K3Au3Sb2 (space group R-3m) | r2SCAN+D3(BJ) | mean atomic volume 29 Å^3/atom [lab value: volume 29.83 Å³/atom (diffraction)]
NaCl-type BaS, La atom occupying a Ba lattice site (La_Ba), 12.5% La doping | r2SCAN | calculated maximum bandgap in the neighbourhood of the Fermi energy 2.289 eV | calculated energy separation between the highest filled and lowest empty states 0.000 eV [lab value: undoped BaS (rock salt, Fm-3m): band gap 3.8 eV (indirect)]
monoclinic CuGaI₄ (space group C2/m) | PBE+D3(BJ) | enthalpy of formation -0.5 eV atom⁻¹
CaFCl (space group P3m1), sheet, 1 layer | LDA (VWN) | reciprocal of the direction-averaged inverse hole effective mass 1.428 m0
AlIn2GaO6 (space group P-6m2), neutral In vacancy, 40-atom cell, from the pure elements | SevenNet-0 (machine-learned potential) | energy of formation 7.6 eV
w-BN (space group P63mc), (10-10) surface, 13.2 Å film | PBEsol | E_vac − E_CBM 2.7 eV [lab value: BN (cubic, F-43m): electron affinity -0.3 eV]
Zr2HfTiO8 (space group Immm) | r2SCAN (remark: doubtful: it includes the strain energy of another functional's geometry) | alloy formation enthalpy from the Cmmm parent compounds ZrTiO₄ and ZrHfO₄ 2.917 meV atom⁻¹
tetragonal O₆Sr₂TiZr (space group I4/m) | PBE | mean atomic volume 13 Å^3/atom
rhombohedral Bi₂Te₃ (space group R3̄m), atomically thin sheet, 2-layer stack | PET-MAD-S 1.6+D3(BJ) (machine-learned potential) | cleaving energy 0.3 J/m²
orthorhombic OSn (space group Pmn2₁), atomically thin sheet, 2-layer stack | LDA | cleaving energy 0.3 J/m²
NaBiSeTe (space group R3m), (11-20) surface, 4.4 Å film | PBE | average nearest-neighbor distance 2.778 Å | separation of the film's two opposite outermost atomic planes 2.488 Å | smallest interatomic separation 2.677 Å
tetragonal O₂Rh (space group P4₂/mnm), neutral Rh monovacancy (V_Rh), 24-atom supercell | AM05 | density of states within about 0.4 eV of the Fermi energy 0.665 states/eV per atom